Q: What does HSE06+D3 give for tetragonal bismuth(III) oxybromide?
A: The volume per atom is 20.0 Å³ per atom.
In experiments on BiOBr (P4/nmm), the volume is 20.64 Å³/atom (diffraction).

Task: estimate the r²SCAN result for the SrCu$_2$Ge$_2$ (103) surface (I4/mmm).
Answer: work function Φ 3.63 eV

Task: estimate the r²SCAN result for CBrF3 (P21/c).
Answer: ε$_{elec}$ from r2SCAN 2.18

Task: estimate the r2SCAN+rVV10 result for CeHCl$_2$ (P6$_3$/mmc).
Answer: mass density 4.02 g/cm^3, formation energy ΔE$_{cp}$ relative to the most competing phases -13 meV per atom and energy of cohesion 4.40 eV/atom

Q: What does r²SCAN give for Er$_5$NiS$_4$ (I4/m) (remark: 4f moments left out)?
A: The magnetization M is 0.00 Bohr magnetons per atom.

Q: What does r2SCAN+U give for CrTi2F9 (Cm)?
A: The mass density is 2.98 g/cm^3 and the formation energy ΔE$_{cp}$ relative to the most competing phases is 14 meV per atom.

Task: estimate the r²SCAN result for the Al$_{27}$P$_{26}$N (110) surface (F$\bar{4}$3m).
Answer: ionization potential 5.95 eV

Q: What does HSE give for GaSb$_3$O$_6$ (Cmc2$_1$)?
A: The theoretical E$_g$^dir is 4.22 eV, the theoretical E$_g$^SOC is 4.02 eV, the mass density is 5.24 g/cm^3 and the formation energy ΔE$_{cp}$ relative to the most competing phases is 142 meV per atom.